Calculated properties

* Ba₂SrCaSe₄ [No. 10]: r²SCAN static dielectric constant ε0 12.1
* Hf4C2AsTe [P-6m2]: r2SCAN+D3(BJ) formation energy from the elements -1.08 eV per atom
* HfPdZn₂ [No. 123]: HISS atomic volume 16.5 Å3/atom
* In₂Ga₂AlAs₅ [No. 44]: r2SCAN+D3(BJ)-ATM hole conductivity effective mass (directional harmonic mean) 0.128 m_0
* Cu₂ZnIn₂Se₃S₂ [No. 8]: PET-OMAD-S (machine-learned potential) K0 65 GPa
* CaHg₃F₈ [No. 221]: PBEsol shear modulus (VRH average) 21.30 GPa, Young's modulus (Voigt–Reuss–Hill average) 59.60 GPa, maximum zone-centre vibrational frequency of the computational cell 370.3 cm-1, energy of mixing ΔE_mix (reference states: CaF₂ and HgF₂, both in space group Fm3̄m) 0.158 meV/atom, polycrystalline Poisson's ratio ν (Hill average) 0.399, polycrystalline longitudinal sound velocity 4.023 km s⁻¹
* V2AlC MAX phase [P63/mmc], -1.5% biaxial strain in the (10-10) plane: r²SCAN atomic volume 11.6 Å3/atom
* Mo₃C₂ [No. 12]: SCAN (remark: doubtful: it includes the strain energy of another functional's geometry) formation energy from the elements -0.03 eV per atom; vs experimental value: Mo3C2 (phase not stated): formation enthalpy = -64 kJ/mol
* NbMoSiGe [No. 25]: r²SCAN electronic density of states near the Fermi level (within about 0.2 eV) 0.516 states/eV per atom
* BaSrIn [No. 216]: PET-MAD-S 1.6 (machine-learned potential) atomic volume 48.9 Å3/atom
* PdAl2 [P-62m]: HSE06 (remark: without LO-TO splitting) ω_max(Γ) 369 cm-1
* Sr₃MgO [No. 221]: PBEsol formation energy from the elements -1.09 eV per atom
* greenockite (CdS): LDA (remark: without LO-TO splitting) ω_max(Γ) 312 cm-1; vs experimental value: CdS (F-43m): highest zone-centre phonon = 246 cm⁻¹ (film, 4.1 nm, 100 K, in situ resonant Raman)
* Ti₃Ge₂Si₄ [No. 21]: HSE06 atomic volume 14.5 Å3/atom
* ScAgSeTe [No. 166]: r²SCAN static dielectric constant ε0 26.5
* ordered Ge₀.₅Si₀.₅S₂ [No. 82]: PET-OMat-S (machine-learned potential) formation energy from the elements -0.49 eV per atom
* K₂Na₂SiCN₄ [No. 8]: PBEsol maximum zone-centre vibrational frequency of the computational cell 1954 cm-1
* ZnTiN₂ [No. 156]: PBEsol atomic volume 10.4 Å3/atom
* Ga4As3Sb [R3m]: B3LYP computed smallest direct gap 0.581 eV; vs experimental value: GaAs0.75Sb0.25 (alloy, F-43m): band gap = 1.08 eV (film, 300 K, photoemission)
* Ga₂NAs [No. 156], biaxial ε∥ = -0.5%, (0001) plane: HSE06 electronic density of states near the Fermi level (within about 0.2 eV) 0.095 states/eV per atom, strain energy Es 0.568 meV/atom, half-trace of the in-plane stress tensor (compression negative) -1.067 GPa
* Be₂TeO [No. 115]: SCAN+rVV10 atomic volume 13.4 Å3/atom
* ZrCo₂As₂ [No. 139], in the ZrCo₂P₂ lattice: MACE-MPA-0 (machine-learned potential) lowest optical phonon frequency at Γ (imaginary shown as negative) 132.4 cm-1
* CoCu2In2 [P3m1]: PET-OMat-S (machine-learned potential) atomic volume 16.6 Å3/atom
* BaTlO₆I [No. 149]: HISS+SOC me* 0.47 m_0